DFT results

crystal  symmetry  case  expt.  theory  result
Ta2Mo3VC3  P3m1  -  -  GGA-PBEsol  lowest q = 0 optical phonon frequency ν_opt (minus sign if imaginary) 62.62 cm⁻¹; basal-plane ρe-ph at 300 K 24.21 μΩ-cm; phonon-induced electrical resistivity in the c direction at 300 K 29.88 μΩ-cm; λep 0.388; electron MFP at 300 K 5.315 nm
TeP2O6F2  P-3  +1% biaxial strain in the (0001) plane, other dimensions held  -  HSE06+D3  lowest q = 0 optical phonon frequency ν_opt (minus sign if imaginary) 33.36 cm⁻¹
SrAgZnGe2  I-4m2  -  -  PET-OMat-S (machine-learned potential)  volume per atom 21.5 Å^3/atom
Lu2ZnTiO6  R-3  -  -  LDA  volume per atom 11.2 Å^3/atom
tetragonal YNbO4  I41/a  -  YNbO4 (C2/c): volume 12.36 Å³/atom (diffraction)  GGA-PBEsol  volume per atom 12.1 Å^3/atom
silicon carbide (SiC)  P42/mnm  -  SiC (phase not stated): density 3.2 g/cm³ (fibre)  r²SCAN  density 3.098 g/cm3; mean nearest-neighbour distance 1.859 Å; a-axis lattice constant 5.287 Å; cell parameter along the c axis 3.075 Å; minimum distance from Si to any other atom 1.859 Å
IrNiGe2  Pmc21  -  -  r2SCAN+rVV10  DOS near EF (about ±0.2 eV) 0.290 states/eV per atom
MgZr3N  Pmmm  -1.2% uniaxial strain along [100]  -  PET-OMAD-S (machine-learned potential)  lowest q = 0 optical phonon frequency ν_opt (minus sign if imaginary) 134.1 cm⁻¹